Q: What does MACE-MPA-0 (machine-learned potential) give for Ta2Mn3Al (#65) (ε_biax = +2.4% in the (001) plane, all other strains zero)?
A: The E(ε) − E(0) is 22.03 meV per atom and the ⟨σ∥⟩ (tension positive) is 9.944 GPa.

Task: estimate the HSE06 result for Pb5HgS4Se2 (#187).
Answer: computed min. direct gap 1.750 eV

Q: What does HSE03 give for RaSrCaFeS6 (F-43m) (spins ferromagnetic)?
A: The computed bandgap energy is 0.00 eV.

Task: estimate the GGA-PBEsol result for Y6Cu2ZnAg3 (#107).
Answer: DOS near EF (about ±0.4 eV) 0.827 states/eV per atom, G_Hill 33.26 GPa, E_Hill 86.94 GPa, C11 122.7 GPa, C12 42.62 GPa and C13 58.96 GPa

Q: What does r²SCAN give for Ba2TeSe2 (#139)?
A: The average electron effective mass is 0.38 m₀.

Task: estimate the LDA result for YNiAl4Ge2 (R-3m) (remark: doubtful: it includes the strain energy of another functional's geometry).
Answer: E_f -0.54 eV atom⁻¹

Q: What does r²SCAN give for C15 NbCr2 (+2% axial strain along [110] at fixed cross-section)?
A: The average nearest-neighbor distance ⟨dNN⟩ is 2.583 angstrom, the shortest Cr–neighbor distance in the first coordination shell is 2.439 angstrom and the longest Cr–X distance (X = first-shell neighbor) is 2.487 angstrom.

In experiments on unstrained RuAl2 (Fddd), the band gap is 0.3 eV (polycrystal, 95% dense, Arrhenius fit of resistivity above 500 K).
Task: estimate the HSE06 result for C54 RuAl2 (ε_biax = -2% in the (001) plane).
Answer: computed bandgap energy 0.45 eV

Q: What does r²SCAN give for RbKH2S2O6 (#1) (+3% axial strain along [001] at fixed cross-section) (remark: doubtful)?
A: The harmonic mean of the directional hole effective masses is 4.641 m₀.

Q: What does r²SCAN give for SrLa2Se2F4 (#139) (in the SrLa2S2F4 lattice)?
A: The bulk modulus is 108 GPa.

Q: What does SCAN give for CV2 (#164) (ε_biax = +2% in the (11-20) plane) (remark: doubtful: the average over energy may be far from the value at the Fermi level itself, and can even change the other way)?
A: The DOS near EF (about ±0.2 eV) is 0.403 states/eV per atom.

Q: What does r²SCAN give for PbSrTi2O6 (#123) (at p = 6 GPa)?
A: The volumetric strain is -2.913 %.

Task: estimate the PET-OMAD-S (machine-learned potential) result for Ag8Al (#139).
Answer: E_f -0.04 eV atom⁻¹

Q: What does GFN1-xTB (tight binding) give for WTiS4 (P-6m2) (remark: doubtful: it relaxed to a cell whose proportions differ from the given one's by over 8%)?
A: The C33 is 83.37 GPa, the C44 is 4.71 GPa and the isotropic Poisson ratio (VRH) is 0.328.

Task: estimate the r²SCAN result for MgZn4O5 (#71) (ε_biax = +2% in the (001) plane).
Answer: longest Zn–X distance (X = first-shell neighbor) 2.173 angstrom and strain along the (001) plane normal -1.471 %

Task: estimate the GGA-PBEsol result for MgBeCd2Te4 (#156) (remark: without LO-TO splitting).
Answer: highest-frequency Γ mode without LO–TO splitting 453 cm^-1

Q: What does rev-vdW-DF2 give for ScNiC2 (#129)?
A: The E_f is -0.39 eV atom⁻¹.

Task: estimate the GGA-PBEsol result for Ti2Nb3Ru5 (#123) (at p = 5 GPa).
Answer: DOS near EF (about ±0.2 eV) 0.893 states/eV per atom

Q: What does LDA give for Ti2FeAuCo2Al2 (#115) (remark: not the ground state)?
A: The net magnetic moment μ is 0.08 μB per atom.

Task: estimate the PET-OMat-S (machine-learned potential) result for MgCd3SeTe3 (P3m1) (-1.2% biaxial strain in the (0001) plane).
Answer: E(ε) − E(0) 2.012 meV per atom and ⟨σ∥⟩ (tension positive) -0.804 GPa

Task: estimate the r²SCAN+rVV10 result for ZrTiSe3Te (#8) (at p = 3 GPa) (remark: doubtful: the average over energy may be far from the value at the Fermi level itself, and can even change the other way).
Answer: DOS near EF (about ±0.2 eV) 0.183 states/eV per atom

Task: estimate the r²SCAN result for MoTi2C (Cmcm).
Answer: volumetric mass density 6.424 g/cm3, average nearest-neighbor distance ⟨dNN⟩ 2.238 angstrom, lattice parameter a 3.036 angstrom, lattice constant b 10.09 angstrom, c lattice constant 6.873 angstrom and ⟨dNN⟩ (Ti site, 2-fold coordination) 2.305 angstrom

Task: estimate the MACE-MPA-0 (machine-learned potential) result for Pt5GeP (P4/mmm).
Answer: bulk modulus 205 GPa

Task: estimate the r²SCAN result for Na4CdAs2 (R-3m).
Answer: harmonic mean of the directional hole effective masses 0.704 m₀

Q: What does PET-MAD-S 1.6 (machine-learned potential) give for TaTiSi2 (#166)?
A: The wavenumber of the lowest-lying optical phonon at the Brillouin zone centre (negative if imaginary) is 170.7 cm^-1.

Q: What does HSE06 give for MoCoSi (#62) (remark: doubtful: it includes the strain energy of another functional's geometry)?
A: The E_f is -0.29 eV atom⁻¹.

Task: estimate the SCAN result for ZrCrSi4C6 (#25) (uniaxial strain ε = -1% along [001]).
Answer: DOS near EF (about ±0.4 eV) 0.135 states/eV per atom, spin polarization near the Fermi level 61.39 % and maximum atom-resolved spin moment 2.090 Bohr magnetons

Task: estimate the optB88-vdW result for B6P (#166).
Answer: volume per atom 8.7 Å^3/atom

Task: estimate the GGA-PBEsol result for Ir3AgCu4 (#8).
Answer: volume per atom 13.2 Å^3/atom

Q: What does SOGGA11 give for Sc4Co3 (#166)?
A: The DOS near EF (about ±0.2 eV) is 0.727 states/eV per atom.

Q: What does GGA-PBEsol give for ZrScCu2Si2 (P21/m)?
A: The DOS near EF (about ±0.4 eV) is 0.473 states/eV per atom.

Task: estimate the MACE-MPA-0 (machine-learned potential) result for UPt4Sn (#216).
Answer: G_Hill 48.53 GPa, E_Hill 133.4 GPa, C11 224.3 GPa, C12 153.1 GPa, C44 59.72 GPa and isotropic Poisson ratio (VRH) 0.374